Simulation summary

crystal & symmetry & system & measured & functional & remark & result \\
\hline
ZrTaN2 & No. 187 & -0.75% strain applied along the [11-20] axis & - & DFT (PBE) & - & calculated band gap 0.0 eV \\
titanium monosilicide (TiSi) & No. 65 & -1% strain applied along the [010] axis & - & DFT (PBEsol) & without LO-TO splitting & highest-frequency Γ mode without LO–TO splitting 369 1/cm \\
Janus SnSSe & No. 156 & +1.5% (0001) biaxial strain & - & PET-MAD-S 1.6+D3(BJ) (machine-learned potential) & - & strain energy per atom 4.864 meV per atom; mean biaxial stress (tension positive) 2.085 GPa \\
La3AgGeS7 & P63 & +2% biaxial strain in the (0001) plane & - & r2SCAN meta-GGA & - & cell volume per atom 24 Å3/atom \\
Cd4Se3Te & No. 156 & -3% strain applied along the [0001] axis & - & HSE06 hybrid DFT & - & calculated lowest direct bandgap 1.104 eV \\
LiBaLaTeO6 & No. 216 & - & - & DFT (PBEsol) & - & electron effective mass m* 1.03 m₀ \\
La2Co2O3Se2 & No. 139 & magnetic ordering: ferromagnetic & La2Co2O3Se2 (I4/mmm): ordered moment 3.29 μB (for Co, neutron powder diffraction) & DFT (PBE) & - & density of states within about 0.2 eV of the Fermi energy 0.452 states/eV per atom; spin polarisation near the Fermi level -37.73 %; highest spin moment of any atom 2.256 Bohr magnetons \\
nickel (Ni) & No. 227 & - & Ni (Fm-3m): density 8.902 g/cm³ (99.95% pure) & DFT-LDA & doubtful & D_calc 9.245 g/cm3 \\